First-principles data

We ran DFT-PBEsol on a (100)-oriented BaZnBiSb surface [I4/mmm] (thickness t = 6.8 Å) and found that its surface energy is 0.6 J/m2.
We ran DFT-r2SCAN on a (100)-oriented MgZnO2 surface [Pmma] (thickness t = 19.1 Å) and found that its ionization energy is 5.3 eV.
When Nb2W2Mo3 [C2/m] is calculated with DFT (LDA), the calculated band gap is 0.0 eV.
We ran r²SCAN+SOC on a neutral Ge-on-S antisite (site 1 of 2) in Ge4S2SeTe [R3m] (32-atom cell, from the pure elements) (remark: doubtful: it includes the strain energy of another functional's geometry) and found that its defect formation energy is 1.7 eV.
When the (10-10) surface of ScNi2Sb [P63/mmc] (10.9 Å film) is calculated with DFT-r2SCAN, the mean distance to the nearest neighbour is 2.497 Å, the distance between the film's outermost nuclei is 9.215 Å and the shortest distance between two atoms is 2.346 Å.
When HfTi3CrN4 [Cm] is calculated with DFT-PBEsol, the density of states within about 0.4 eV of the Fermi level is 0.391 states/eV per atom, the spin polarisation near the Fermi level is -10.60 %, the largest spin moment on one atom is 0.490 μB and the energy of mixing from Ti4CrN4 and Hf4CrN4 in the I4/m structure is 23.61 meV/atom.
We ran DFT-PBEsol on Nb2Rh [I4/mcm] and found that its energy of formation is -0.3 eV/atom.
When a nitrogen-on-phosphorus substitution (site 1 of 4) in Ga5AlP6 [Pmm2] (1 out of 12) is calculated with DFT-PBEsol, the substitution energy is 0.1 eV.
We ran DFT-HSE06 on a silicon-on-germanium substitution in Sc5Ge2Te2 [Cmce] (1 out of 8) and found that its substitution energy is 0.1 eV.
When L12 SnNi3 [Pm-3m] is calculated with PBEsol+SOC, the calculated band gap is 0.0 eV. As measured, SnNi3 (P63/mmc) has a band gap of 0 eV (metallic, no gap).
When HfSi3Ge3C7 [Cm] is calculated with DFT-r2SCAN, the energy of mixing from HfSi6C7 and HfGe6C7 in the Imm2 structure is 2.335 meV/atom.
When a nickel-on-cobalt substitution in MoCoGa [F-43m] (1 out of 8) is calculated with DFT-r2SCAN (remark: doubtful), the substitution energy is 0.4 eV.
When Ba5SrZn6Ga2 [P1] (small pair separation) is calculated with HISS, the density of states within about 0.4 eV of the Fermi level is 0.669 states/eV per atom.
When a neutral iodine vacancy defect in K5PdO2I [P4/mmm] (36 atoms per supercell) is calculated with DFT-PBEsol, the net spin moment of the cell is 1 μB and the largest spin moment on one atom is 0.011 μB.
When Ca2Rh2In7Sn [Pmm2] (middle one of the dopant pairs) is calculated with r²SCAN+rVV10, the density of states within about 0.4 eV of the Fermi level is 0.233 states/eV per atom.
We ran vdW-DF2 on Sr3PbTe4 [P4/mmm] (remark: doubtful: it includes the strain energy of another functional's geometry) and found that its energy of formation is -1.5 eV/atom.